DFT results

HSE03 run on zinc-blende Si0.5Ge0.5 finished: calculated lowest direct band-gap energy E_dir = 1.992 eV
DFT (PBE) run on SnPt3S4Se4 in P2/m, no. 10 finished: calculated lowest direct band-gap energy E_dir = 0.611 eV
HSE06@PBE run on Ga2AlN3 in I-4m2, no. 119 finished: calculated lowest direct band-gap energy E_dir = 3.762 eV [expt.: Ga2AlN3 (alloy, P63mc): band gap = 4.09 eV (film, photoluminescence peak)]
HSE06 hybrid DFT run on Li4TiCO6 in C2, no. 5, -3% biaxial strain parallel to (001), zero out-of-plane strain finished: calculated lowest direct band-gap energy E_dir = 6.271 eV
HSEsol run on Ba3ZrTi2O9 in Pmm2, at 5 GPa finished: calculated lowest direct band-gap energy E_dir = 3.901 eV
PBE0@PBE run on Ge2SnSiO8 in Immm, no. 71 finished: calculated lowest direct band-gap energy E_dir = 4.569 eV
HSE06@PBE run on ordered Hf0.5Zr0.5S2 in P2/m, no. 10, +6.75% shear deformation between [010] and [100] finished: calculated lowest direct band-gap energy E_dir = 1.820 eV
LDA (VWN)+SOC run on rutile SnO2 in P42/mnm, +3% uniaxial strain along [001] finished: calculated lowest direct band-gap energy E_dir = 0.630 eV [expt.: unstrained SnO2 (P42/mnm): band gap = 3.59 eV]
HSE03 run on CsCuO2 in Cmcm finished: calculated lowest direct band-gap energy E_dir = 2.900 eV
GFN1-xTB (tight binding) run on ordered W0.75Mo0.25Se2 in Imm2, no. 44, +2% (010) biaxial strain finished: calculated lowest direct band-gap energy E_dir = 1.395 eV
HSE06@PBE run on rhombohedral molybdenum(IV) sulfide, +2.25% (0001) biaxial strain finished: calculated lowest direct band-gap energy E_dir = 1.982 eV
DFT-LDA run on In2GaAlO6 in Cm, no. 8, +2% (001) biaxial strain finished: calculated lowest direct band-gap energy E_dir = 1.436 eV